First-principles data

Mo2WRu3Ni6 (C2/m), -3.6% biaxial strain in the (001) plane, other dimensions held
functional: PET-OMat-S (machine-learned potential)
E_strain: 68.21 meV atom⁻¹
average in-plane stress (tensile positive): -26.49 GPa

VCoSi (F-43m, no. 216)
functional: DFT-r2SCAN
electron band mass: 0.39 m_0

LaNi2Ga (R-3m, no. 166)
functional: vdW-DF2
formation energy: -0.5 eV atom⁻¹

SrAuSn2Si (I4mm, no. 107)
functional: rev-vdW-DF2
mean atomic volume: 25 Å^3/atom

CuAgGeSeTe2 (P21)
functional: r²SCANh
calculated bandgap energy: 0.6 eV

MoSiB4 (P6/mmm, no. 191)
functional: MACE-MPA-0 (machine-learned potential)
K0: 186 GPa

BeHgGe2P4 (I-4)
functional: MACE-MPA-0 (machine-learned potential)
K0: 73 GPa

ordered Ga0.25Al0.75Sb (P3m1, no. 156)
functional: DFT-r2SCAN
lowest zone-center optical phonon frequency (negative if imaginary): 40.73 cm⁻¹

Pd2AuZn3 (P4/mmm), at 10 GPa
functional: DFT-PBEsol
mean atomic volume: 14 Å^3/atom

Cu2GaBSe4 (I-4, no. 82)
functional: DFT-PBEsol
formation energy: -0.3 eV atom⁻¹

Zn2SnSiAs3P (P1, no. 1)
functional: DFT-HSE06
calculated bandgap energy: 1.6 eV

tetragonal strontium carbide, under biaxial strain of +0.5% in the (100) plane
functional: DFT (LDA)
mean atomic volume: 18 Å^3/atom
expt.: unstrained SrC2 (I4/mmm): volume 19.09 Å³/atom (diffraction)